Calculated properties

crystal, space group, system, functional, remark, result, expt.
ordered SrMg0.5Zn0.5, P4/mmm, -, GGA-PBEsol, without LO-TO splitting, highest phonon wavenumber at q = 0 (without LO–TO splitting) 166 cm^-1, -
Zr2AuB2, Cmmm, with the lattice vectors of Ti2AuB2, HISS, -, computed band-gap energy 0.00 eV, -
ZnSiAs2, R3m, -, GGA-PBEsol, -, ρ_calc 4.684 g/cm^3; average distance from each atom to its closest neighbor 2.358 Å; lattice parameter along the a axis 3.947 Å; lattice parameter c 19.18 Å; average nearest-neighbor distance at the 4-coordinate Si site 2.433 Å, "ZnSiAs2 (chalcopyrite, I-42d): density 4.7 g/cm³"
YAgZnAl2, I4mm, -, GGA-PBEsol, -, lowest optical-branch frequency at the BZ center (negative for an imaginary mode) 100.5 cm^-1; phonon contribution to the basal-plane electrical resistivity at 300 K 13.57 micro-ohm cm; phonon-limited resistivity along the c axis at 300 K 18.11 micro-ohm cm; electron-phonon coupling parameter 0.342; average distance an electron travels between collisions at 300 K 9.134 nm, -
monoclinic ZrMo2O8, C2/c, -1% axial strain in the [100] direction, r²SCAN, -, total energy per atom referenced to zero strain 0.388 meV/atom; applied uniaxial stress (σ > 0 for tension) -0.931 GPa, -
Hg3SSe2, P3m1, -, GGA-PBEsol, -, cell volume per atom 27.7 A^3/atom, -
Au2CdSiSe2Te2, Fmm2, -, PET-MAD-S 1.6+D3(BJ) (machine-learned potential), -, heat of formation -0.17 eV/atom, -
RbZn5, P6/mmm, -, PET-MAD-S 1.6 (machine-learned potential), -, C44 24.95 GPa; VRH Poisson's ratio 0.325; polycrystalline longitudinal sound velocity 3.314 km s⁻¹; transverse sound velocity v_t of the polycrystalline aggregate 1.687 km s⁻¹; Debye temperature (elastic) 208.0 K, -
SrPbTeO6, P312, +3% shear strain between [0001] and [11-20], GGA-PBEsol, -, total energy per atom referenced to zero strain 1.494 meV/atom; τ_shear 1.029 GPa, -
Hg2Zn3STe4, R3m, -, PET-OMAD-S+D3(BJ) (machine-learned potential), -, incompressibility 52 GPa, -
Sc2ZrMg, Pmm2, -, DFT-LDA, -, heat of formation 0.04 eV/atom, -
Ca2HgO2Cl2, C2/m, -, DFT-LDA, -, harmonic average of the effective mass of holes over crystal directions 2.646 m_0; G_Hill 22.30 GPa; aggregate Young's modulus Y (VRH) 59.81 GPa; VRH Poisson's ratio 0.341; polycrystalline longitudinal sound velocity 4.403 km s⁻¹, -
VHfTaC3, P-3m1, -, r2SCAN+SOC, -, density of electronic states g(E) within roughly 0.4 eV on either side of the Fermi level 0.320 states/eV per atom, -
ordered YTe0.5S0.5, R-3m, -, r2SCAN+rVV10+SOC, -, density of electronic states g(E) within roughly 0.2 eV on either side of the Fermi level 0.330 states/eV per atom; mean magnitude of the group velocity on the Fermi surface 3.857 10⁵ m/s, -
Rb2SeCl4IBr, I4mm, -, DFT-LDA, doubtful: it includes the strain energy of another functional's geometry, excess enthalpy over a mechanical mixture of I4/mmm Rb2SeCl4Br2 and I4/mmm Rb2SeCl4I2 5.457 meV/atom, -
chalcopyrite LiGaSe2, -, -, mBEEF, -, cell volume per atom 23.4 A^3/atom, LiGaSe2 (Pna21): volume 22.98 Å³/atom (diffraction)
InGa2AlP4, P3m1, with the lattice vectors of InGa2AlAs4, evGW0@r2SCAN, -, computed smallest direct gap 1.699 eV, -
BaV2P2, I4/mmm, -, GGA-PBEsol, -, lowest optical-branch frequency at the BZ center (negative for an imaginary mode) 106.8 cm^-1; phonon contribution to the basal-plane electrical resistivity at 300 K 24.21 micro-ohm cm; phonon-limited resistivity along the c axis at 300 K 82.09 micro-ohm cm; electron-phonon coupling parameter 0.390; average distance an electron travels between collisions at 300 K 5.550 nm, -
MoN2F4, P-1, "+1.6% uniaxial strain along [100], other dimensions held", rVV10, -, highest spin magnetic moment among all atomic sites 1.196 μ_B; total energy per atom referenced to zero strain 1.662 meV/atom; applied uniaxial stress (σ > 0 for tension) 2.088 GPa, -
NiCu2In, P4/mmm, on the lattice of NiCu2Al, r2SCAN+rVV10, -, density of electronic states g(E) within roughly 0.2 eV on either side of the Fermi level 0.402 states/eV per atom; mean magnitude of the group velocity on the Fermi surface 6.837 10⁵ m/s; highest spin magnetic moment among all atomic sites 0.000 μ_B, -
AgCu2Ga, P4/mmm, with the lattice vectors of RhCu2Ga, HSE, -, density of electronic states g(E) within roughly 0.2 eV on either side of the Fermi level 0.214 states/eV per atom; mean magnitude of the group velocity on the Fermi surface 13.68 10⁵ m/s, -
Pt4NiPd3Si4, I-42m, -, DFT-LDA, -, density of electronic states g(E) within roughly 0.4 eV on either side of the Fermi level 0.186 states/eV per atom, -
BaSrI2Cl2, R3m, -, HSE12, -, computed band-gap energy 5.82 eV, -
BaSrPdGa, R3m, at 6 GPa, r²SCAN, without LO-TO splitting, highest phonon wavenumber at q = 0 (without LO–TO splitting) 162 cm^-1, -